We ran GGA-PBE on Mo4GaTe8 (F-43m) (+1% biaxial strain in the (001) plane) and found that its magnetic moment is 0.1 μB per atom. When hafnium (Fm$\bar{3}$m, No. 225) is calculated with rev-vdW-DF2, the density of states within about 0.2 eV of the Fermi level is 1.445 states/eV per atom, the mean Fermi velocity is 4.738 10⁵ m/s, the Drude plasma energy (mean over directions) is 6.540 eV and the resistivity times mean free path, ρλ (mean over directions) is 5.948 10⁻¹⁶ Ω m². Measurements on Re2O4Cl5 (P1) find a = 5.78, b = 6.02 Å (crystal structure determination, on the paper's own axes). When Re$_2$O$_4$Cl$_5$ (P1, No. 1) (+0.75% biaxial strain in the (001) plane) is calculated with r²SCAN+rVV10, the lattice constant a is 5.575 Å, the lattice constant b is 5.973 Å, the lattice constant c is 7.697 Å, the density is 4.309 g/cm³, the mean distance to the nearest neighbour is 1.960 Å and the shortest distance from Cl to its first shell of neighbours is 2.195 Å. When Ta5VN6 (P-62m) is calculated with optB86b-vdW (remark: doubtful: it includes the strain energy of another functional's geometry), the formation energy is -1.3 eV per atom. We ran HSE on PbSiS3 (R3c) and found that its theoretical band gap is 2.1 eV. We ran SevenNet-l3i5 (machine-learned potential) on Sn$_3$Sb$_4$ (P6$_3$/m, No. 176) (at 3 GPa) and found that its volume is 26 Å³ per atom. When GaBO$_2$S (Ima2, No. 46) (+3.6% shear strain between [010] and [001]) is calculated with GGA-PBEsol, the energy relative to the unstrained cell is 0.834 meV/atom and the shear stress is 0.486 GPa. When Mo$_4$SeTe$_7$ (Pm, No. 6) (-2.4% biaxial strain in the (001) plane) is calculated with rev-vdW-DF2, the longest distance from Se to its first shell of neighbours is 2.550 Å and the strain normal to the (001) plane is 1.285 %. We ran GGA-PBEsol on Pb3S2Se (P-3m1) (-2% biaxial strain in the (0001) plane) and found that its energy relative to the unstrained cell is 5.508 meV/atom and its mean in-plane stress, positive in tension is -1.644 GPa. When BaPbZr$_2$O$_6$ (P4/mmm, No. 123) (-3% uniaxial strain along [110]) is calculated with LDA, the mean transverse strain is 0.911 %. We ran PET-MAD-S 1.6 (machine-learned potential) on Na$_4$SbTaAs$_4$ (I222, No. 23) and found that its volume is 28 Å³ per atom. When Sn2SiGeO8 (Immm) (-2.25% biaxial strain in the (001) plane) is calculated with GLLB-SC, the hole mass (harmonic mean over directions) is 1.319 m_e.